Simulation summary

We ran DFT-PBE on an ordered Sn0.5Si0.5C(11-20) slab in R3m, #160 (6.7-Å-thick slab) and found that its ⟨dNN⟩ is 1.913 Å, its height difference between the highest and lowest nuclei in the film is 5.469 Å and its shortest nearest-neighbor distance is 1.818 Å.
We ran MACE-MPA-0 (machine-learned potential) on LaY2LuO6 in Cm, #8 and found that its mean atomic volume is 14 Å3/atom.
When substitutional Hg on the Al site (site 3 of 5) in ordered Sc0.125Al0.875N in Cm, #8 (x_Hg = 7.14%) is calculated with r2SCAN+rVV10, the calculated maximum bandgap in the neighbourhood of the Fermi energy is 2.660 eV and the calculated HOMO-LUMO gap is 0.170 eV.
When F substituting for O (next to 2 Re) in ReMoO6 in P4mm (16.7% F) is calculated with DFT-PBEsol, the density of electronic states g(E) within roughly 0.4 eV on either side of the Fermi level is 0.300 states/eV per atom.
When the (010) surface of HfZrH4 in C2/m (5.3 Å film) is calculated with r2SCAN+rVV10, the density of electronic states g(E) within roughly 0.2 eV on either side of the Fermi level is 0.316 states/eV per atom.
When a nanosheet of MoSeTe is calculated with DFT-PBE (remark: doubtful), the electron affinity is 4.2 eV.
When a neutral O-site vacancy (next to 1 Ge and 2 Si) in ordered Ge0.5Si0.5O2 in Cmmm, #65 (biaxially strained by -1.5% in the (001) plane (tetragonal {001}), cell of 24 atoms) is calculated with DFT-PBEsol, the calculated maximum bandgap in the neighbourhood of the Fermi energy is 3.112 eV and the calculated HOMO-LUMO gap is 3.112 eV.
We ran DFT-PBE on a ZrTi2C3(10-10) slab in P-3m1, #164 (11.0-Å-thick slab) and found that its ⟨dNN⟩ is 2.109 Å, its height difference between the highest and lowest nuclei in the film is 9.688 Å and its shortest nearest-neighbor distance is 1.988 Å.
When TlSe in I4/mcm is calculated with DFT (LDA), the mean atomic volume is 26 Å3/atom. Measurements on it find a volume of 28.02 Å³/atom (diffraction).
We ran SevenNet-l3i5+D3(BJ) (machine-learned potential) on a neutral O-site vacancy (site 2 of 3) in CeOS in P3m1, #156 (36-atom cell, chemical potentials of the pure elements) and found that its formation energy E_f is 5.1 eV.
When a NiAgIn(11-20) slab in P3m1, #156 (6.6-Å-thick slab) is calculated with DFT (LDA), the density of electronic states g(E) within roughly 0.2 eV on either side of the Fermi level is 0.602 states/eV per atom.
When a neutral Mg self-interstitial in BaMg4Si3 in P4/mmm, #123 (32-atom cell, chemical potentials of the pure elements) is calculated with MS2 (remark: doubtful: it includes the strain energy of another functional's geometry), the formation energy E_f is 1.3 eV.
We ran DFT-PBE on a neutral Se vacancy in Zn4S2SeTe in R3m (32-atom cell, from the pure elements) and found that its formation energy E_f is 3.3 eV.
When Mn2Fe3 in C2/m, #12 is calculated with MEAM (force field), the mean atomic volume is 12 Å3/atom.
We ran PET-OMAD-S (machine-learned potential) on substitutional Ga on the Si site (site 4 of 5) in ordered Sn0.375Si0.625 in P3m1, #156 (substitution level 1/20) and found that its ΔE_sub is 0.1 eV.
When a NiAs-type NiTe(10-10) slab (13.8-Å-thick slab) is calculated with WC, the surface energy γ is 0.8 J/m^2.
When rhombohedral CrBr3 is calculated with LAK, the magnetic moment per atom is 0.8 Bohr magnetons per atom. Experiment gives it a saturation moment per atom of 0.769 μB (rhombohedral layered, single crystal, 2 K, SQUID magnetometry).
When a C54-TiSi2(001) slab (17.0-Å-thick slab) is calculated with DFT-PBEsol, the ⟨dNN⟩ is 2.511 Å, the height difference between the highest and lowest nuclei in the film is 14.91 Å and the shortest nearest-neighbor distance is 2.489 Å.
When a neutral Te-site vacancy (next to 3 Nb) in NbWTe4 in P-6m2, #187 (cell size N_atoms = 24) is calculated with rev-vdW-DF2, the density of electronic states g(E) within roughly 0.4 eV on either side of the Fermi level is 0.275 states/eV per atom.
When ScGeBiTe4 in R3m, #160 is calculated with rev-vdW-DF2, the mean atomic volume is 31 Å3/atom.
When substitutional Cl on the S site in 1T-PtSSe (substitution level 1/9) is calculated with PET-OMAD-S (machine-learned potential) (remark: doubtful: it includes the strain energy of another functional's geometry), the ΔE_sub is 0.4 eV.
We ran WC on the (100) surface of CoFe in Cmmm (6.9 Å film) and found that its magnetic moment per atom is 2.2 Bohr magnetons per atom.
We ran DFT (LDA) on Mn3GaN in Pm-3m, #221 and found that its unit-cell edge length a is 3.689 Å, its theoretical density is 8.221 g cm⁻³, its ⟨dNN⟩ is 1.997 Å and its mean bond length at the Ga site for 12-fold coordination is 2.608 Å. In the lab, it shows a = 3.885 Å (cubic, 298 K).
When the (11-20) surface of CdInAlO4 in R3m (8.4 Å film) is calculated with DFT-PBE, the IP is 5.8 eV.
We ran PET-MAD-S 1.6 (machine-learned potential) on TaSiC2 in P63mc, #186 and found that its mean atomic volume is 12 Å3/atom.
When the (0001) surface of beta-Ge3N4 in P63/m (7.7 Å film) is calculated with HSE06@PBE, the calculated minimum direct band gap is 2.060 eV.
We ran DFT-r2SCAN on an ilmenite-type NaBiO3(11-20) slab (11.2-Å-thick slab) and found that its electron affinity is 5.9 eV.
We ran DFT (LDA) on Zn2SiGeP4 in I-4, #82 and found that its formation energy from the elements is -0.3 eV atom⁻¹.
When a Ga2Al2P3As(010) slab in Cm, #8 (9.8-Å-thick slab) is calculated with DFT-PBEsol, the IP is 5.4 eV.
We ran r2SCAN+rVV10 on a nanosheet of LuVAs2Cl2 in Pm, #6 (2L) (remark: doubtful) and found that its electron affinity is 5.4 eV.
When an ordered Ga0.5Al0.5Bi(11-20) slab in P3m1, #156 (8.9-Å-thick slab) is calculated with PBE+D3, the IP is 4.4 eV.
When a nanosheet of GeSb2SeTe3 in R3m, #160 (1L nanosheet) is calculated with DFT-PBE (remark: doubtful), the IP is 5.0 eV.